{"formula": "tetragonal carbon diselenide", "sg": "P42/mnm", "case": "shear strain of +0.75% between the [110] and [001] directions", "xc": "HSE06+D3", "remark": "doubtful", "hole mass (harmonic mean over directions) [m_e]": 0.940}
{"formula": "rhombohedral SrIn2As2", "sg": "R-3m", "case": "in the SrAl2As2 lattice", "xc": "GGA-PBEsol", "remark": "doubtful: the gap is so narrow that the bands may be inverted", "hole mass (harmonic mean over directions) [m_e]": 0.067}
{"formula": "hexagonal NaNbS2", "sg": "P-6m2", "case": "ε_biax = -3% in the (0001) plane, all other strains zero", "xc": "LDA+SOC", "remark": "doubtful", "hole mass (harmonic mean over directions) [m_e]": 0.553}
{"formula": "monoclinic ordered ZnGa0.5Al1.5O4", "sg": "Cm", "xc": "r²SCAN", "remark": "doubtful", "hole mass (harmonic mean over directions) [m_e]": 1.910}
{"formula": "monoclinic K2PdHg2Cl8", "sg": "C2/m", "case": "(100) plane strained biaxially by +3%", "xc": "GGA-PBEsol", "hole mass (harmonic mean over directions) [m_e]": 2.800, "energy relative to the unstrained cell [meV/atom]": 2.595, "mean in-plane stress, positive in tension [GPa]": 0.581}
{"formula": "C3H3BrN2Se3", "sg": "P21/m", "xc": "LDA", "hole mass (harmonic mean over directions) [m_e]": 1.237}
{"formula": "YAB (YAl3B4O12)", "sg": "R32", "case": "under an applied pressure of 16 GPa", "xc": "GLLB-SC", "remark": "doubtful", "hole mass (harmonic mean over directions) [m_e]": 4.021}
{"formula": "cubic K2LiGaF6", "sg": "Fm-3m", "case": "under an applied pressure of 10 GPa", "xc": "HSE", "remark": "doubtful", "hole mass (harmonic mean over directions) [m_e]": 2.279}
{"formula": "triclinic C4H10N4O2", "sg": "P-1", "xc": "rVV10", "remark": "doubtful: the cell isn't fully relaxed", "hole mass (harmonic mean over directions) [m_e]": 5.967}
{"formula": "orthorhombic HgAs2", "sg": "Pna21", "xc": "TASK", "remark": "doubtful", "hole mass (harmonic mean over directions) [m_e]": 0.350}
{"formula": "triclinic C4H6N4O3S2", "sg": "P-1", "case": "under an applied pressure of 1 GPa", "xc": "r2SCAN+D3(BJ)-ATM", "remark": "doubtful", "hole mass (harmonic mean over directions) [m_e]": 5.408}
{"formula": "β-tin selenide", "case": "(001) plane strained biaxially by -1.5%", "xc": "AK13", "hole mass (harmonic mean over directions) [m_e]": 0.150, "experiment": "unstrained SnSe (Pnma): hole mass 0.35 m_e (photoemission)"}